DFT results

According to PBE, AlGa₂P₃ (space group Imm2) has a volume of 21 Å³ per atom.

At the LDA level, the (001) surface plane of cubic OSZr (8.5 Å film) shows an average nearest-neighbor distance ⟨dNN⟩ of 2.144 angstrom, a separation of the film's two opposite outermost atomic planes of 6.904 angstrom and a shortest interatomic distance of 1.892 angstrom.

According to PBE, As substituting for N (next to 3 Ga and 1 Sc) in Ga2ScN3 (space group P63mc) (1 in 24) has an a-axis length of 3.347 angstrom, a c lattice constant of 16.17 angstrom, a mean dopant–neighbour distance over the 4 closest atoms of 2.399 angstrom and a change in average atomic volume of 2.849 %.

According to LDA, a sheet of WS2 (space group P63/mmc) (1 layer) has a me* of 0.31 m0.

At the PBE level, the (110) surface of TlAs (space group F-43m) (11.2 Å film) shows an average nearest-neighbor distance ⟨dNN⟩ of 2.728 angstrom, a separation of the film's two opposite outermost atomic planes of 9.466 angstrom and a shortest interatomic distance of 2.710 angstrom.

According to PBE, the (0001) surface plane of phenacite-type Ge₃N₄ (4.7 Å film) has an EA of 5.8 eV.

According to PBE0@PBE, Ga4AlP5 (space group Imm2) has a calculated Eg^dir of 3.073 eV.

At the r2SCAN level, the (111) surface plane of NaTh₃ (space group Pm3̄m) (5.7 Å film) (remark: doubtful) shows a separation of the film's two opposite outermost atomic planes of 4.136 angstrom.

According to r2SCAN, Si_As in CuAu-ordered GaP₀.₅As₀.₅ (1 in 8) has an a-axis length of 3.924 angstrom, a c lattice constant of 5.561 angstrom, a mean dopant–neighbour distance over the 4 closest atoms of 2.372 angstrom and a change in average atomic volume of -0.226 %.

At the LDA level, the (10-10) surface of δ′-NbN (space group P63/mmc) (10.3 Å film) shows an average DOS within approximately ±0.2 eV of the Fermi level of 0.544 states/eV per atom.

At the CHGNet 0.3.0+D3(BJ) (machine-learned potential) level, the (0001) surface plane of ilmenite-type LiNbO₃ (space group R3̄) (9.4 Å film) shows a γ_surf of 0.5 J/m2.

According to r2SCAN, a neutral B vacancy (next to 5 B and 1 P) in B6P (space group R-3m) (28-atom cell, P-rich) has a defect formation enthalpy ΔHf of 4.8 eV.

At the PBEsol level, the (101̄0) surface plane of InY₂ (space group P6₃/mmc) (9.2 Å film) shows a workfunction of 3.5 eV.

At the PBEsol level, the (010) surface plane of MoSi₂Ti (space group P6̄m2) (8.8 Å film) shows a workfunction of 3.7 eV.

At the PBE0@PBE level, SSeSn (space group C2/m) shows a calculated Eg of 2.1 eV. As measured, SSeSn (alloy, P-3m1) has a band gap of 1.59 eV (nanostructure, diffuse reflectance).

According to PBEsol, W_Zr in FeB-type SiZr (12.5% W) has an a-axis length of 6.837 angstrom, a lattice parameter b of 3.758 angstrom, a c lattice constant of 5.221 angstrom, a mean dopant–neighbour distance over the 7 closest atoms of 2.690 angstrom and a change in average atomic volume of -2.946 %.